First-principles data

Task: estimate the HSE06 result for Hf substituting for Zr in a sheet of ZrSe2I2 (16.7% Hf).
Answer: calculated maximum gap around the Fermi energy 2.177 eV and calculated energy gap between occupied and unoccupied states 2.177 eV

Q: What does rVV10 give for alpha-As2Se3?
A: The calculated maximum gap around the Fermi energy is 1.037 eV and the calculated energy gap between occupied and unoccupied states is 1.037 eV.
In the lab, it shows an optical gap of 2.0 eV (monoclinic, single crystal, 10 K, direct-transition fit to absorption edge).

Task: estimate the GW (G0W0 from HSE06) result for a neutral vacant O site (Va(O)) (site 1 of 4) in Hf3Al2Sr3O12 (space group R3, No. 146) (40-atom simulation cell) (remark: doubtful).
Answer: calculated maximum gap around the Fermi energy 3.889 eV

Task: estimate the DD-r2SCANH result for a Se dopant on a C site (Se(C)) in antifluorite Mg2C (on 1 of 16 sublattice sites) (remark: doubtful: the moment doesn't fit the electron count, so bands are partly filled on this k-mesh).
Answer: calculated maximum gap around the Fermi energy 0.584 eV, calculated energy gap between occupied and unoccupied states 0.000 eV, net spin magnetisation per cell 1 Bohr magnetons and maximum atom-resolved spin moment 0.009 Bohr magnetons

Task: estimate the HSE06 result for a neutral vacant O site (Va(O)) (site 1 of 3) in LaTeO4F (space group C2/m, No. 12) (28-atom simulation cell).
Answer: calculated maximum gap around the Fermi energy 4.244 eV and calculated energy gap between occupied and unoccupied states 4.244 eV

Task: estimate the HSE06 result for Ag2TeS2Se (space group Cc, No. 9).
Answer: calculated maximum gap around the Fermi energy 2.210 eV and calculated energy gap between occupied and unoccupied states 2.210 eV

Q: What does PBEsol0 give for an In dopant on a Sr site (In(Sr)) (5-fold site) in Sn2Sr3O7 (space group Cmcm, No. 63) (on 1 of 6 sublattice sites)?
A: The calculated maximum gap around the Fermi energy is 2.416 eV and the calculated energy gap between occupied and unoccupied states is 0.000 eV.

Task: estimate the HSE06 result for a Tl dopant on a Cd site (Tl(Cd)) in SnCd2O4 (space group Pbam, No. 55) (on 1 of 8 sublattice sites).
Answer: calculated maximum gap around the Fermi energy 1.135 eV and calculated energy gap between occupied and unoccupied states 0.000 eV

Q: What does r2SCAN+D4 give for GaBiO3 (space group P2_1/c, No. 14)?
A: The calculated maximum gap around the Fermi energy is 3.581 eV and the calculated energy gap between occupied and unoccupied states is 3.581 eV.

Task: estimate the r2SCANh result for a neutral native F interstitial (F(i)) in ZrAgCsF6 (space group P312, No. 149) (27-atom simulation cell).
Answer: calculated maximum gap around the Fermi energy 3.495 eV, calculated energy gap between occupied and unoccupied states 1.689 eV, net spin magnetisation per cell 1 Bohr magnetons and maximum atom-resolved spin moment 0.609 Bohr magnetons

Task: estimate the r2SCANh result for W2ZrO8 (space group Pmn2_1, No. 31).
Answer: calculated maximum gap around the Fermi energy 4.772 eV and calculated energy gap between occupied and unoccupied states 4.772 eV
Measurements on W2ZrO8 (P213) find a band gap of 4.0 eV.

Task: estimate the HSE06 result for Cd7S6Se (space group P1, No. 1).
Answer: calculated maximum gap around the Fermi energy 1.951 eV and calculated energy gap between occupied and unoccupied states 1.951 eV

Task: estimate the BLYP result for a F dopant on an O site (F(O)) in TlSbO3 (space group R-3, No. 148) (on 1 of 18 sublattice sites).
Answer: calculated maximum gap around the Fermi energy 1.357 eV and calculated energy gap between occupied and unoccupied states 0.373 eV

Task: estimate the r2SCAN+rVV10 result for a Pd dopant on a Cu site (Pd(Cu)) (site 1 of 2) in enargite-type Cu3PS4 (on 1 of 12 sublattice sites).
Answer: calculated maximum gap around the Fermi energy 1.101 eV and calculated energy gap between occupied and unoccupied states 0.000 eV

Task: estimate the HSE06 result for Bi2O2Se (space group I4/mmm, No. 139).
Answer: calculated maximum gap around the Fermi energy 1.089 eV and calculated energy gap between occupied and unoccupied states 1.089 eV

Task: estimate the HISS result for a neutral native Zn interstitial (Zn(i)) in ZnCd5S2Te4 (space group Pm, No. 6) (24-atom simulation cell).
Answer: calculated maximum gap around the Fermi energy 0.845 eV

Q: What does DSH give for a neutral Se vacancy (site 2 of 3) in Cd2SSe (space group Pm) (24-atom cell)?
A: The calculated maximum gap around the Fermi energy is 2.268 eV and the calculated energy gap between occupied and unoccupied states is 2.268 eV.

Q: What does SCAN0 give for Se substituting for Te (site 1 of 3) in Cd2Hg2STe3 (space group Pmm2) (1 in 12)?
A: The calculated maximum gap around the Fermi energy is 1.177 eV and the calculated energy gap between occupied and unoccupied states is 1.177 eV.

Task: estimate the HSE06 result for a neutral K-on-Au antisite defect (K(Au)) in AuKRbSb (space group Ama2, No. 40) (32-atom simulation cell).
Answer: calculated maximum gap around the Fermi energy 1.090 eV and calculated energy gap between occupied and unoccupied states 1.090 eV

Task: estimate the HSE06 result for a neutral vacant S site (Va(S)) (4-fold site) in Ta2MgS4 (space group Imm2, No. 44) (35-atom simulation cell).
Answer: calculated maximum gap around the Fermi energy 0.638 eV and calculated energy gap between occupied and unoccupied states 0.638 eV

Task: estimate the HSE06 result for a neutral native Tl interstitial (Tl(i)) in Tl2ThLi2S4 (space group C2/m, No. 12) (36-atom simulation cell).
Answer: calculated maximum gap around the Fermi energy 1.865 eV and calculated energy gap between occupied and unoccupied states 0.000 eV

Task: estimate the HISS result for alpha-quartz SiO2 (space group P3221).
Answer: calculated maximum gap around the Fermi energy 8.898 eV and calculated energy gap between occupied and unoccupied states 8.898 eV
Measurements on it find a band gap of 9.0 eV (quartz, approximate).

Task: estimate the HSE06 result for a Lu dopant on a Ta site (Lu(Ta)) in wolframite-type TaScO4 (25% Lu-doped).
Answer: calculated maximum gap around the Fermi energy 3.924 eV, calculated energy gap between occupied and unoccupied states 1.117 eV, net spin magnetisation per cell 2 Bohr magnetons and maximum atom-resolved spin moment 0.736 Bohr magnetons

Q: What does HSE06 give for Bi substituting for Te (4-fold site) in InGaSTe (space group Pm) (1 in 8)?
A: The calculated maximum gap around the Fermi energy is 0.796 eV and the calculated energy gap between occupied and unoccupied states is 0.000 eV.